Computed values

PET-OMAD-S (machine-learned potential) gives trigonal InAl2N3 (space group P3m1) an atomic volume of 12.1 Å3/atom.
DFT-PBEsol gives trigonal SrRu2O6 (space group P-31m) (-1.6% isotropic strain within the (10-10) plane) an atomic volume of 13.2 Å3/atom.
MACE-MPA-0 (machine-learned potential) gives tetragonal SrGaInS4 (space group P4/nbm) an enthalpy of formation of -1.04 eV/atom.
DFT (r2SCAN) gives tetragonal ordered CdGe0.5Si0.5As2 (space group I-4) (under an applied pressure of 1.5 GPa) a computed energy gap of 0.72 eV.
DFT-PBEsol gives trigonal NiPtAs2 (space group P-3m1) a density of states within about 0.2 eV of the Fermi energy of 0.543 states/eV per atom, a mean Fermi speed of 5.944 10⁵ m/s, a Voigt–Reuss–Hill shear modulus of 38.17 GPa, a Hill-averaged Young's modulus of 105.8 GPa, a second-order elastic constant C11 of 197.8 GPa and a second-order elastic constant C12 of 130.1 GPa.
MACE-MPA-0 (machine-learned potential) predicts that orthorhombic Ag10PtAu (space group Fmmm) ((100) plane strained biaxially by +3%, remaining dimensions unchanged) has a lowest zone-center optical phonon frequency (negative if imaginary) of 34.85 cm^-1.
DFT (r2SCAN) gives AgSc3As2Se2 (space group P-4m2) (remark: without LO-TO splitting) an ω_max(Γ) of 290 cm^-1.
DFT-PBEsol predicts that tetragonal TiCuAl6 (space group P4/mmm) has an enthalpy of formation of -0.18 eV/atom.
MGGAC gives triclinic Cr4Mg (space group P-1) a density of states within about 0.4 eV of the Fermi energy of 0.842 states/eV per atom.
r2SCAN+SOC predicts that tetragonal AuMg4 (space group I4/mmm) (remark: doubtful: it includes the strain energy of another functional's geometry) has an enthalpy of formation of -0.26 eV/atom.
WC predicts that orthorhombic AuSn2 (space group Pnnm) has a density of states within about 0.2 eV of the Fermi energy of 0.378 states/eV per atom.
DFT (r2SCAN) predicts that Cs5HF4 (space group C2/m) (remark: doubtful) has a me* of 0.67 m_e.
DFT-PBEsol gives monoclinic ordered Ba0.5Ca0.5Ag2S2 (space group C2/m) a me* of 0.15 m_e.
DFT (LDA) predicts that cubic Mo6PtGa (space group Pm-3) (remark: doubtful) has a density of states within about 0.2 eV of the Fermi energy of 0.689 states/eV per atom.
SevenNet-0 (machine-learned potential) gives tetragonal SrRhSi (space group P4/nmm) (remark: doubtful: it relaxed to a cell whose proportions differ from the given one's by over 8%) a lowest zone-center optical phonon frequency (negative if imaginary) of 80.37 cm^-1.
vdW-DF3-opt1 predicts that rhombohedral GeBi2Te4 (space group R-3m) (uniaxial strain ε = +0.75% along [1-100]) has a computed energy gap of 0.61 eV. Measurements on unstrained GeBi2Te4 (R-3m) find a band gap of 0.2 eV (0 K).
DFT (r2SCAN) predicts that CsAgF2 (space group R-3m) has a lowest zone-center optical phonon frequency (negative if imaginary) of 62.75 cm^-1, a ⟨ε∞⟩ of 2.228, an isotropically averaged refractive index n(λ → ∞) of 1.493 and a birefringence (ne − no) of 0.007.
DFT (r2SCAN) predicts that rutile RuO2 has a basal-plane ρe-ph at 300 K of 30.30 μΩ cm, a phonon-induced electrical resistivity in the c direction at 300 K of 36.25 μΩ cm, a λe-ph of 0.631 and an electronic MFP λe (T = 300 K) of 5.471 nm. Experiment gives RuO2 (P42/mnm) a resistivity of 35.2 μΩ cm (295 K) and a resistivity of 36 μΩ cm (along c, 295 K, AC four-probe).
BEEF-vdW predicts that tetragonal Ta2MoPd (space group P4/mmm) has a lowest zone-center optical phonon frequency (negative if imaginary) of 101.5 cm^-1.
DFT-PBEsol predicts that monoclinic ScInNb2S8 (space group P2) (remark: doubtful: the gap is so narrow that the bands may be crossed or inverted) has a computed energy gap of 0.05 eV.
DFT-PBEsol gives trigonal Ge2Si (space group P-3m1) a computed energy gap of 0.33 eV.
PET-OMAD-S (machine-learned potential) predicts that orthorhombic ordered Rb0.5Li0.5CuBr2 (space group I222) has an incompressibility of 11 GPa.
vdW-DF3-opt1 predicts that orthorhombic Au2CdPbS2Se2 (space group Fmm2) (same cell size and shape as Ag2CdPbS2Se2) has a density of states within about 0.2 eV of the Fermi energy of 0.450 states/eV per atom.
hybrid DFT (HSE06) gives hexagonal YIn3 (space group P63/mmc) (remark: doubtful) a density of states within about 0.2 eV of the Fermi energy of 0.323 states/eV per atom.
DFT-PBEsol predicts that tetragonal LuPd2Ga2 (space group I4/mmm) (remark: without LO-TO splitting) has an ω_max(Γ) of 271 cm^-1.
DFT (r2SCAN) gives BaCaCu4In2 (space group Pmm2) an enthalpy of formation of -0.19 eV/atom.
DFT-PBEsol gives tetragonal InTiAl2Sb4 (space group I-4) an enthalpy of formation of 0.02 eV/atom.
DFT (r2SCAN) gives orthorhombic NbVFe (space group Imma) (same cell size and shape as NbMnFe) a lowest zone-center optical phonon frequency (negative if imaginary) of 132.3 cm^-1.
DFT-PBEsol gives monoclinic PbSiGe2 (space group C2/m) an atomic volume of 25.9 Å3/atom.
sX-LDA gives La3YO (space group Pm-3m) (on the lattice of La3InO) (remark: doubtful) a density of states within about 0.2 eV of the Fermi energy of 0.693 states/eV per atom.
PET-MAD-S 1.6 (machine-learned potential) predicts that tetragonal CdGa2SiN4 (space group I-42m) (under an applied pressure of 10 GPa) has a lowest zone-center optical phonon frequency (negative if imaginary) of 154.9 cm^-1.
SCAN0 gives orthorhombic GeClI (space group Pnma) a computed minimum vertical band gap of 4.086 eV.